[r2SCAN] Mg4Cu (P4/mbm, no. 127): ΔHf = 0.01 eV/atom
[PBEsol] CsCl-type IrAl: ΔHf = -0.93 eV/atom; vs measured: formation enthalpy = -185 kJ/mol (give or take 0.018, by direct synthesis calorimetry)
[r2SCAN] Dy5SiS5 (Cm, no. 8): ΔHf = -2.08 eV/atom
[r2SCAN+rVV10] Sc5GaS4 (I4/m, no. 87): ΔHf = -1.86 eV/atom
[r2SCAN+rVV10] CaCr4C4 (I4/m, no. 87): ΔHf = -0.09 eV/atom
[r2SCAN+U] Na2Ni3O5 (P-1, no. 2): ΔHf = -1.32 eV/atom
[HSE06] LiCuGa2Te4 (I-4, no. 82): ΔHf = -0.58 eV/atom
[r2SCAN] Bi2Mg4O9 (P-3c1, no. 165): ΔHf = -2.05 eV/atom
[r2SCAN+rVV10] CaNb2O4 (Pbcm): ΔHf = -2.98 eV/atom
[r2SCAN] Sc4PS2 (Cmcm): ΔHf = -1.69 eV/atom
[r2SCAN] HoGa6 (P4/nbm, no. 125): ΔHf = -0.33 eV/atom
[r2SCAN] CeCo3B2 (P6/mmm, no. 191): ΔHf = -0.39 eV/atom
[r2SCAN] Mg15Hf48SnN16 (Fmm2): ΔHf = -0.76 eV/atom
[r2SCAN+rVV10] Fe3Co3Si2 (R3m): ΔHf = -0.40 eV/atom
[vdW-DF-cx] Sb4(BO4)(PO4)(SO4)2 (Cm, no. 8), no spin: ΔHf = -1.55 eV/atom
[r2SCAN] Nd2O2S (P-3m1): ΔHf = -3.38 eV/atom; vs measured: formation enthalpy = -1734 kJ/mol (powder, average of compiled experimental values)
[r2SCAN] La6Zn2O10(O2) (Cm, no. 8): ΔHf = -3.06 eV/atom
[PBEsol] V5Ga2C3 (R-3m, no. 166): ΔHf = -0.60 eV/atom
[r2SCAN+rVV10] Mg2HgZn2Se5 (C2, no. 5): ΔHf = -0.94 eV/atom
[revTPSS] Zr2TaCo2 (I4/mmm, no. 139): ΔHf = -0.17 eV/atom
[r2SCAN] Cu2B2TeS3 (C2, no. 5): ΔHf = -0.25 eV/atom
[r2SCAN] Mo2SbS2 (P21/m, no. 11): ΔHf = -0.61 eV/atom
[r2SCAN] Sr4Ca11AgO16 (I4/mmm, no. 139): ΔHf = -2.91 eV/atom
[PBEsol] Ti5Hg2C3 (R-3m, no. 166): ΔHf = -0.74 eV/atom